Simulation summary

DFT-PBEsol gives Te2 V1 Zr6 (space group P$\bar{6}$2m, No. 189) a volume per atom of 20.9 Å^3/atom.
DFT-PBE gives ordered TaSi$_{0.5}$Ge$_{1.5}$ (space group Amm2, No. 38) a formation energy per atom of -0.23 eV atom⁻¹.
DFT (LDA) gives Al1 B1 S4 Zn1 (space group I$\bar{4}$, No. 82) a direction-averaged hole mass m$_{h}$ (harmonic mean) of 1.028 m_0.
DFT-PBE predicts that a 2D sheet of Mo1 S1 Se1 has a computed energy gap of 1.55 eV.
DFT-PBEsol predicts that a 2D sheet of Al1 Ga1 O3 has a wavenumber of the lowest-lying optical phonon at the Brillouin zone centre (negative if imaginary) of 60.67 cm^-1.
DFT-r2SCAN predicts that InSb (indium monoantimonide) (space group F$\bar{4}$3m, No. 216) (on the lattice of GaSb) has a VRH Poisson's ratio of 0.412, a v$_{L}$ (polycrystal) of 4.343 km s⁻¹, an aggregate shear-wave velocity V$_{S}$ of 1.676 km s⁻¹ and an elastic Debye temperature θ$_{D}$ of 184.6 K. In the lab, unstrained InSb (sphalerite, F-43m) shows a Poisson's ratio of 0.27. In the lab, unstrained InSb (zincblende, F-43m) shows a Debye temperature of 203 K (300 K).
DFT-r2SCAN predicts that Ta4Nb2N3 (space group Cm) has a shortest Ta–neighbor distance in the first coordination shell of 2.142 angstrom and a longest Ta bond length in the first coordination shell of 2.162 angstrom.
DFT-PBE predicts that Mo6 Ta1 Ti1 (space group P4/mmm, No. 123) (at 1.5 GPa) has a dilatation ΔV/V of -0.636 %.
SevenNet-l3i5 (machine-learned potential) predicts that TiInO3 (space group R3c) has a G$_{VRH}$ of 39.60 GPa, a Young's modulus (Voigt–Reuss–Hill average) of 99.42 GPa, an elastic tensor component C$_{11}$ of 118.3 GPa, an elastic tensor component C$_{12}$ of 33.36 GPa, an elastic tensor component C$_{13}$ of 44.54 GPa and an elastic tensor component C$_{33}$ of 130.4 GPa.
DFT-PBE predicts that face-centered cubic metallic silver has a ⟨v$_{F}$⟩ of 13.99 10⁵ m/s, a G$_{VRH}$ of 29.36 GPa, a Young's modulus (Voigt–Reuss–Hill average) of 79.72 GPa, an elastic tensor component C$_{11}$ of 114.4 GPa, an elastic tensor component C$_{12}$ of 82.79 GPa and an elastic tensor component C$_{44}$ of 44.36 GPa. In the lab, it shows a shear modulus of 29 GPa (fcc), a Young's modulus of 80 GPa (bulk), a C11 of 119 GPa (single crystal), a C12 of 93.7 GPa (single crystal, 300 K, adiabatic) and a C44 of 46.1 GPa (A1, single crystal, 298 K, adiabatic).
MACE-MPA-0 (machine-learned potential) gives ordered Si$_{0.5}$Ge$_{0.5}$ (space group Pmma, No. 51) (+2% biaxial strain in the (010) plane) a volume per atom of 22.3 Å^3/atom.
DFT-r2SCAN gives Cr1 O2 Pd1 (space group C2/m, No. 12) (-1.5% uniaxial strain along [010]) a net magnetic moment μ of 0.00 μB per atom.
DFT (LDA) predicts that trigonal elemental selenium has a G$_{VRH}$ of 26.45 GPa, a Young's modulus (Voigt–Reuss–Hill average) of 64.76 GPa, an elastic tensor component C$_{11}$ of 53.77 GPa, an elastic tensor component C$_{12}$ of 15.03 GPa and an elastic tensor component C$_{13}$ of 34.95 GPa. In experiments on Se (P3221), the shear modulus is 6.6 GPa (trigonal gray, polycrystal), the Young's modulus is 23.4 GPa (hexagonal, isotropic average from single-crystal elastic constants, ultrasonics), the C11 is 19.8 GPa (at room temperature, on a single crystal), the C12 is 6.6 GPa (single crystal) and the C13 is 25.2 GPa (trigonal, single crystal, 298 K).
DFT (LDA) gives Sc6InN7 (space group Immm) (+6.75% shear strain between [100] and [001]) a mean nearest-neighbour (NN) spacing of 2.148 angstrom, a shortest Sc–neighbor distance in the first coordination shell of 2.122 angstrom and a longest Sc bond length in the first coordination shell of 2.348 angstrom.
PET-OMat-S (machine-learned potential) gives ordered Ge$_{0.9}$Si$_{0.1}$ (space group I$\bar{4}$m2, No. 119) (-1.2% biaxial strain in the (001) plane) a strain-induced change in total energy of 2.423 meV/atom and an avg. in-plane stress (+ = tension) of -1.405 GPa.
HSE06@PBE gives RbKNb2O6 (space group Amm2) a computed direct gap E$_{g}$,dir of 3.767 eV.